Within r2SCAN meta-GGA, MnNiS2 (space group No. 156) is found to have a density of 4.21 g/cm³ and a cohesive energy of 4.13 eV/atom. CoLaN (space group No. 194) was studied in r2SCAN meta-GGA, where its density equals 5.93 g/cm³, its cohesive energy equals 5.23 eV/atom and its states at Fermi level equals 0.714 per eV per atom. Within r2SCAN meta-GGA, Ta2BaCsS6 (space group No. 11) is found to have a net moment of 0.0 μB per atom. Within r2SCAN meta-GGA, WBaNa2O5 (space group No. 40) is found to have a net moment of 0.0 μB per atom. CoCuLiF6 (space group No. 7) was studied in r2SCAN meta-GGA, where its density equals 4.25 g/cm³ and its cohesive energy equals 4.01 eV/atom. Within r2SCAN+U, LiFeSi2O6 (space group C2/c) is found to have an energy of formation of -2.7 eV per atom. Within HSE06 hybrid DFT, Rb2SiH6 (space group No. 225) is found to have a computed band gap of 3.2 eV. WCl3 (space group No. 148) was studied in r2SCAN+U, where its largest atomic moment equals 1.91 μB, its magnetisation equals 0.00 T and its lead of parallel spins over the best other order equals -21.4 meV per magnetic atom. Within r2SCAN meta-GGA, Rh4Pt2Al7 (space group P-1) is found to have a density of 8.92 g/cm³, an energy above competing phases of 64 meV/atom, a cohesive energy of 5.56 eV/atom and a states at Fermi level of 0.17 per eV per atom. Within GGA-PBE, InCsO2 (space group No. 122) is found to have an energy of formation of -1.5 eV per atom. Within r2SCAN meta-GGA, BaP2N4 (space group No. 162) is found to have a net moment of 0.0 μB per atom. In experiments on TiBr3 (phase not stated), the density is 4.24 g/cm³ (293 K, pycnometry) and the cohesive energy is 3.41 eV per atom (heats of formation). TiBr3 (space group No. 193) was studied in r2SCAN+rVV10, where its density equals 4.19 g/cm³, its energy above competing phases equals 100 meV/atom and its cohesive energy equals 3.68 eV/atom. Be2CuBS4 (space group No. 82) was studied in GGA-PBE, where its energy of formation equals -0.7 eV per atom. Within r2SCAN meta-GGA, Pt3Rb2Te4 (space group No. 166) is found to have a density of 6.66 g/cm³, an energy above competing phases of 33 meV/atom and a cohesive energy of 3.77 eV/atom. Bi3S4Br (space group No. 12) was studied in r2SCAN+rVV10, where its energy of formation equals -0.5 eV per atom. When VB (Cmcm) is measured, the volume is 9.16 Å³/atom (295 K, diffraction). VB (space group No. 62) (no spin) was studied in r2SCAN meta-GGA, where its volume equals 9 Å³ per atom. Within r2SCAN meta-GGA, Fe6Ni2C (space group Fm-3m) is found to have an energy of formation of 0.1 eV per atom. Os2Ni3Si2O12 (space group No. 12) was studied in GGA-PBE, where its volume equals 10 Å³ per atom. Within r2SCAN+rVV10, NaH2BS3O12 (space group No. 1) is found to have a density of 2.49 g/cm³, an energy above competing phases of 20 meV/atom and a cohesive energy of 4.49 eV/atom. Within r2SCAN+U, CoICl (space group No. 33) is found to have a net moment of 0.0 μB per atom. Within r2SCAN meta-GGA, Sn2AuRb3O3 (space group No. 164) is found to have an electronic permittivity by r2SCAN of 4.58. Within HSE06 hybrid DFT, Sn2IrRhTa2 (space group No. 122) is found to have a computed band gap of 1.6 eV. TcNiF6 (space group No. 148) was studied in r2SCAN+U, where its lead of parallel spins with both orders on one structure equals -27.3 meV per magnetic atom, its change of the lead of parallel spins for each 1% more volume equals 1.68 meV per magnetic atom, its size of the moments with parallel spins over that in the opposed order equals 1.02, its excess volume of parallel spins over the opposed order equals 1.65 %, its size of the change in the lead of parallel spins for 1% more volume equals 1.68 meV per magnetic atom and its size of the change of volume that would bring the two orders level equals 15.1 %. RaSi7P10 (space group No. 1) (no spin) was studied in r2SCAN meta-GGA, where its volume equals 21 Å³ per atom.